Computed values

Compound, Symmetry, System, Method, Remark, Result, lab value
disilicon dinitride oxide, Cmc21, -, r2SCAN meta-GGA, -, isotropic shear modulus 102 GPa; effective isotropic Young modulus Y 244 GPa; effective isotropic Poisson ratio 0.200; elastic constant C11 324 GPa; elastic constant C12 79.4 GPa; elastic constant C13 52.0 GPa, "shear modulus 100 GPa (ceramic, 99.6% dense), Young's modulus 230 GPa (ceramic, extrapolated to zero porosity, MgO additive, ultrasonic phase comparison), Poisson's ratio 0.2 (ceramic, hot pressed with 5 wt% MgO, 99% dense)"
cesium lutetium selenide (CsLu7Se11), Cmce, -, r2SCAN meta-GGA, -, a 15.941 Å; cell length b 13.889 Å; unit cell dimension c 19.573 Å, "a = 15.849, b = 13.858, c = 19.509 Å (293 K, diffraction, on the paper's own axes)"
chromium boride (Cr3B4), Immm, -, r2SCAN+D3, -, average volume per atom 7.9 A^3/atom, volume 8.20 Å³/atom (diffraction)
ilmenite (iron(II) titanate), -, -, vdW-DF2, -, formation energy from the elements -2.53 eV atom⁻¹, formation enthalpy -1235.5 kJ/mol (298 K)
gadolinium scandium sulfide (GdScS3), Pnma, geometry: r2SCAN, PBE0, -, computed min. direct gap 3.60 eV, band gap 2.1 eV (optical band gap)
CuCrO2, R-3m, -, DFT-LDA, the highest of several in any direction, longitudinal optical phonon frequency at the Γ point 761 1/cm, -
ZrCl4, P2/c, -, optB86b-vdW, -, average volume per atom 27.3 A^3/atom, volume 27.82 Å³/atom (diffraction)
defect chalcopyrite cadmium indium telluride, -, -, DFT (PBEsol), -, formation energy from the elements -0.32 eV atom⁻¹, -
niobium pentabromide, P-1, -, revPBE, it relaxed far from the starting structure, average volume per atom 65.5 A^3/atom, "volume 30.28 Å³/atom (215 K, diffraction)"
chalcopyrite silver gallium sulfide, I-42d, -, r2SCAN+D3, -, compression modulus 72 GPa, "bulk modulus 60 GPa (give or take 8, by high-pressure x-ray diffraction)"
zinc blende aluminum antimonide, -, geometry: r2SCAN-rVV10, B3LYP, -, computed bandgap 2.36 eV, band gap 1.6 eV (300 K)
antifluorite lithium oxide, -, -, r2SCAN meta-GGA, -, compression modulus 87 GPa, "bulk modulus 82 GPa (300 K, from elastic constants by inelastic neutron scattering)"
GaCl3, C2/m, on the r2SCAN+rVV10 structure, diffusion Monte Carlo, -, cohesive energy per atom 3.17 eV atom⁻¹, GaCl3 (phase not stated): cohesive energy 2.97 eV per atom (heats of formation)
lanthanum silver antimonide (LaAgSb2), P4/nmm, -, r2SCAN+D3, -, a 4.379 Å; unit cell dimension c 10.965 Å, "a = 4.394, c = 10.868 Å (tetragonal layered, single crystal, 240 K, single-crystal X-ray diffraction)"
Ge1 In2 Na2 Se6, Cc, -, HSE06 hybrid DFT, -, computed min. direct gap 2.50 eV, band gap 2.47 eV (monoclinic)
cubic boron antimonide, -, -, r2SCAN meta-GGA, -, cohesive energy per atom 4.06 eV atom⁻¹, -